Simulation summary

NbO(AsO4) (P4/n)
functional: r2SCAN meta-GGA
high-frequency dielectric constant: 4.07
frequency of the softest optical mode at the Brillouin-zone center: 95 cm⁻¹
frequency of the highest optical mode at the Γ point (LO–TO splitting included): 1019 cm⁻¹

Ga2O3 (Cmc21)
functional: r2SCAN meta-GGA
remark: without LO-TO splitting
highest optical phonon frequency at Γ: 780 cm⁻¹
expt.: Ga2O3 (C2/m): highest zone-centre phonon = 767 cm⁻¹ (at room temperature, by Raman scattering, on a single crystal)

RbCuTe (#62)
functional: HSE06 hybrid DFT
theoretical smallest direct band-gap energy E_g,dir: 1.33 eV

Zr2CBi (#194)
functional: r2SCAN meta-GGA
density ρ: 8.90 g/cc
formation energy ΔE_cp relative to the most competing phases: 1 meV per atom
atomization energy per atom: 6.08 eV per atom
N(E_F): 0.45 per eV per atom

BaInGeH (#156)
functional: r2SCAN meta-GGA
cell volume per atom: 23.9 Å³/atom

silver(II) oxide (AgO) (#225), wavelength: 633, thickness: 10
functional: r2SCAN, for the best-conducting or the mean polarisation
lowest plasmon energy ħω_p (highest-conductivity or averaged polarization): 2.92 eV

Na2PtS2 (#12)
functional: r2SCAN meta-GGA
r2SCAN-calculated ε_inf: 5.52

CaNi3Zn2 (#191)
functional: phonons alone in PBEsol, at 300 K
electron MFP at 300 K: 10.9 nm

NdAgPo2 (#19)
functional: r2SCAN meta-GGA
density ρ: 8.24 g/cc
formation energy ΔE_cp relative to the most competing phases: 55 meV per atom

SrLaTc4Si4 (#123)
functional: r2SCAN meta-GGA
density ρ: 6.51 g/cc
formation energy ΔE_cp relative to the most competing phases: 38 meV per atom
atomization energy per atom: 5.47 eV per atom
N(E_F): 0.73 per eV per atom

KC8 (R3m)
functional: r2SCAN+rVV10
magnetization M: 0.00 μB per atom

Na2(BF4)(BH4) (#111)
functional: r2SCAN meta-GGA
magnetization M: 0.00 μB per atom

RbAcHf2O6 (#31)
functional: DFT (PBEsol)
ΔE_f: -3.29 eV per atom

Tl2Sr2(CO3)3 (I213)
functional: r2SCAN meta-GGA
theoretical bandgap: 4.00 eV

K2TeSe4 (#12)
functional: r2SCAN+rVV10
lowest optical phonon frequency: 56 cm⁻¹
frequency of the highest optical mode at the Γ point (LO–TO splitting included): 252 cm⁻¹
vibrational frequency of potassium moving in phase with its own copies: 111 cm⁻¹

platinum dioxide (PtO2) (#12)
functional: r2SCAN meta-GGA
ΔE_f: -0.59 eV per atom
expt.: PtO2 (phase not stated): formation enthalpy = -133.3 kJ/mol